We ran MACE-MPA-0 (machine-learned potential) on Ga4Ti2Er [No. 139] and found that its atomic volume is 17.3 Å³ per atom. Experiment gives Ga4Ti2Er (I4/mmm) a volume of 17.57 Å³/atom (diffraction).
We ran SevenNet-0 (machine-learned potential) on YFeC2 [Amm2] and found that its arithmetic mean of the Voigt and Reuss shear moduli is 63.40 GPa, its E_VRH is 167.6 GPa, its Voigt-Reuss-Hill Poisson ratio ν_VRH is 0.322, its polycrystalline longitudinal sound velocity is 6.520 km/s, its transverse acoustic velocity v_T in polycrystalline form is 3.341 km/s and its elastic-constant Debye temperature T_D is 482.2 K.
When WNaF6 [No. 225] is calculated with BLYP (remark: doubtful: it includes the strain energy of another functional's geometry), the formation energy is -2.94 eV per atom. Experimentally, WNaF6 (phase not stated) has a formation enthalpy of -2211 kJ/mol (single crystal).
When Ni7V [No. 225] is calculated with PET-OMat-S (machine-learned potential), the compression modulus is 202 GPa.
We ran rVV10 on C34H20F4O2 [No. 2] (at 6 GPa) (remark: doubtful: the cell isn't fully relaxed) and found that its lowest Γ-point phonon frequency excluding acoustic modes (imaginary reported as negative) is 73.36 1/cm.
When YHfNO2 [I212121] (at 20 GPa) is calculated with PBEsol, the atomic volume is 11.7 Å³ per atom.
We ran v2-sregTM on Ag6Au2Mn [No. 2] and found that its magnetization M is 0.47 Bohr magnetons per atom.
When Al2YLaO6 [No. 44] (+1.6% uniaxial strain along [100], other dimensions held) is calculated with HSE06@PBE, the computed electronic band gap is 5.92 eV.